First-principles data

With vdW-DF, we obtain for FeCoSi4 in R-3m (+2.4% uniaxial strain along [1-100]) a theoretical energy gap of 0.00 eV. With PBEsol, we obtain for Ta3WC4 in #166 (-1% uniaxial strain along [0001]) a theoretical energy gap of 0.00 eV. Calculations on zinc-blende Si0.5Sn0.5 with r2SCAN yield a theoretical energy gap of 0.77 eV. With r2SCAN, we obtain for Si6C5Ge in #25 a theoretical energy gap of 0.00 eV. Calculations on TaPO5 in #15 (-3.6% biaxial strain in the (100) plane, other dimensions held) with HSE06@PBE yield a theoretical energy gap of 5.71 eV. With PBEsol, we obtain for CrNbCSi in #160 (-1.6% biaxial strain in the (0001) plane) a theoretical energy gap of 0.00 eV. Calculations on ordered CaCl1.5Br0.5 in #156 with GW (G₀W₀@PBE) (remark: doubtful: the k-points may have missed a band edge, or a crossing of bands) yield a theoretical energy gap of 7.76 eV. Calculations on Nb2Cr2CN in P4mm (+3% uniaxial strain along [100]) with r2SCAN+rVV10 yield a theoretical energy gap of 0.00 eV. With GFN1-xTB (tight binding), we obtain for WTi2Se6 in #12 (remark: doubtful: it relaxed to a cell whose proportions differ from the given one's by over 8%) a theoretical energy gap of 0.00 eV. With GW (G₀W₀@PBE), we obtain for K3BaSe2Br in #123 a theoretical energy gap of 2.12 eV. Calculations on ordered Zn0.5Cd0.5Te in #115 with PBE yield a theoretical energy gap of 0.93 eV. Calculations on ordered Hf0.5Ti0.5O2 in #119 (at 5 GPa) with PBEsol yield a theoretical energy gap of 2.26 eV. In experiments on Hf0.5Ti0.5O2 (orthorhombic, Pbcn), the optical gap is 3.42 eV (nanostructure, nanocrystalline sputtered film, allowed indirect transition, optical transmission). Calculations on AuInTe2 in #166 with PBE yield a theoretical energy gap of 0.00 eV. With GLLB-SC, we obtain for Mg2Zn2SSe3 in P3m1 (+0.5% biaxial strain in the (0001) plane) a theoretical energy gap of 3.26 eV. Calculations on MoSTe in #160 (at 1 GPa) with GW (G₀W₀@PBEsol) yield a theoretical energy gap of 0.55 eV. Calculations on GaAlO3 in #155 (-3.6% biaxial strain in the (11-20) plane) with PBEsol yield a theoretical energy gap of 4.30 eV. Measurements on GaAlO3 (alloy, R-3c) find a band gap of 6.45 eV (film, XPS energy-loss onset).